compound & symmetry & system & theory & longitudinal sound speed in the polycrystalline material [km/s] & aggregate shear-wave velocity V$_S$ [km/s] & θ$_D$ from the mean sound velocity [K] & experiment \\
\hline
c-boron nitride & - & - & PET-OMAD-S (machine-learned potential) & 15.20 & 9.790 & 1776 & longitudinal speed of sound = 16000 m/s, or 16 km/s (zinc blende, orientational average, inelastic X-ray scattering), transverse speed of sound = 10780 m/s (zinc blende, average calculated from measured elastic moduli), Debye temperature = 1700 K (zincblende) \\
Nb4Fe3RuSb4 & P-43m & - & PBEsol & 5.738 & 3.026 & 387.5 & - \\
B2 IrAl & - & - & PBE & 5.265 & 2.773 & 385.7 & - \\
ordered Ta$_{0.75}$Nb$_{0.25}$ & Fm$\bar{3}$m & - & PBEsol & 4.368 & 2.029 & 261.5 & Ta0.75Nb0.25 (alloy, Im-3m): Debye temperature = 260 K \\
GeSiC2 & P-4m2 & +0.5% uniaxial strain along [001] & PBEsol & 9.544 & 5.984 & 879.3 & - \\
hcp silver & - & started as hcp & PBEsol & 3.909 & 1.817 & 238.4 & Ag (Fm-3m): longitudinal speed of sound = 3.65 km/s (polycrystal, 295 K), transverse speed of sound = 1.66 km/s (polycrystal), Debye temperature = 226.6 K (calorimetric, heat capacity at 3-5 K) \\
ordered Al$_{0.25}$Ga$_{0.75}$Sb & P$\bar{4}$3m & - & PBEsol & 4.235 & 2.420 & 261.4 & - \\
RuRh$_2$Al$_3$ & P$\bar{3}$m1 & - & PBEsol & 6.870 & 3.937 & 552.6 & - \\
rock-salt RbI & Fm-3m & - & LDA & 2.422 & 1.262 & 118.1 & longitudinal speed of sound = 2.245 km/s (298 K), transverse speed of sound = 1.198 km/s (298 K), Debye temperature = 102 K (from elastic constants) \\
galena (lead(II) sulfide) & - & started as rocksalt & PET-OMAD-S (machine-learned potential) & 3.354 & 1.808 & 203.5 & longitudinal speed of sound = 3450 m/s (300 K, ultrasonic pulse-echo), transverse speed of sound = 1910 m/s (NaCl type), Debye temperature = 227 K (200 K, calorimetric) \\
B3 aluminum antimonide & - & +3% uniaxial strain along [001] & PBEsol & 4.623 & 2.624 & 281.2 & unstrained AlSb (F-43m): longitudinal speed of sound = 4.91 km/s, transverse speed of sound = 2.84 km/s; unstrained AlSb (zincblende, F-43m): Debye temperature = 292 K (300 K) \\
ordered Sc$_{0.5}$In$_{0.5}$N & P$\bar{4}$m2 & -0.5% biaxial strain in the (001) plane & PBEsol & 6.167 & 2.869 & 392.5 & - \\
L12 trititanium aluminide & - & - & PBEsol & 6.979 & 4.018 & 527.1 & Ti3Al (P63/mmc): Debye temperature = 495 K (polycrystal, calorimetric, specific heat) \\
CrMo & Pm-3m & - & PBEsol & 6.882 & 3.594 & 505.4 & - \\
rock-salt indium monotelluride & - & at 6 GPa & PET-OMAD-S (machine-learned potential) & 3.762 & 1.717 & 193.9 & InTe (I4/mcm) at ambient pressure: Debye temperature = 169 K (single crystal, calorimetric, T^3 term of the specific heat) \\
Heusler ZrCu$_2$Al & - & - & PET-OMAD-S (machine-learned potential) & 5.077 & 2.363 & 323.5 & - \\
ordered Ga$_{0.5}$Al$_{0.5}$N & R3m & -0.5% uniaxial strain along [1-100] & PBEsol & 8.538 & 4.843 & 722.7 & - \\
Ca4SeS3 & Pm-3m & - & PBEsol & 6.098 & 3.638 & 420.5 & - \\
NaCl-type yttrium monosulfide & - & - & PET-OMAD-S (machine-learned potential) & 5.519 & 2.870 & 350.5 & longitudinal speed of sound = 5794 m/s (NaCl type, polycrystal), transverse speed of sound = 3.18 km/s (from the elastic constants, on a single crystal), Debye temperature = 387 K (NaCl structure, from elastic constants, from measured elastic constants) \\
In4SbP3 & P-43m & - & PBEsol & 4.312 & 2.311 & 254.4 & - \\
ordered ZnS$_{0.5}$Te$_{0.5}$ & P$\bar{4}$m2 & +3.6% biaxial strain in the (001) plane & PBEsol & 4.221 & 2.302 & 265.3 & - \\
Y4SeS3 & Pm-3m & - & PBEsol & 5.488 & 2.888 & 348.4 & - \\
pyrite-type magnesium ditelluride & Pa$\bar{3}$ & - & PET-OMAD-S (machine-learned potential) & 3.670 & 2.098 & 227.1 & - \\
half-Heusler HfPtGe & F$\bar{4}$3m & +0.8% uniaxial strain along [001] & PBEsol & 4.395 & 2.248 & 280.6 & - \\